First-principles data

| crystal | symmetry | system | theory | remark | result | experiment |
|---|---|---|---|---|---|---|
| tantalum(IV) selenide (TaSe2) | C2/m | - | r2SCAN+rVV10 | - | cell volume per atom 22.1 Å3/atom | TaSe2 (P63/mmc): volume = 21.58 Å³/atom (diffraction) |
| Ti2SiTe6 | P-31m | - | r2SCAN+rVV10 | - | theoretical density 5.91 g/cm^3; energy above the convex hull of competing phases 90 meV atom⁻¹; E_coh per atom 3.79 eV per atom; electronic DOS g(EF) 0.47 per eV per atom | - |
| Cu2In4NiSn2(0001) slab | P-3m1 | slab: large | r2SCAN | - | E_ads of COOH (r2SCAN) -0.37 eV; E_ads of HCOO (r2SCAN) -1.28 eV; adsorption energy of COOH relative to that of HCOO at the r²SCAN level 0.91 eV | - |
| ScOI | P6cc | - | HSE06 | - | cell volume per atom 30.1 Å3/atom | - |
| K2PtAs2 | Cmcm | - | HSE06 | - | calculated Eg^dir 0.87 eV; calculated electronic band gap Eg with SOC included 0.86 eV | - |
| C14 Mg2Y | - | hydrogen in an interstitial position | r2SCAN | in a cell of 12 atoms | H binding energy (one added atom) 0.58 eV; partial atomic volume of a single added H atom 1.3 Å^3 | - |
| Ca3Ge13Ir4 | Pm-3n | - | r2SCAN | - | magnetization M 0.00 μB/atom | - |
| Be3O12Si3Zn4 | P-43n | - | HSE06 | - | calculated Eg^dir 4.64 eV | - |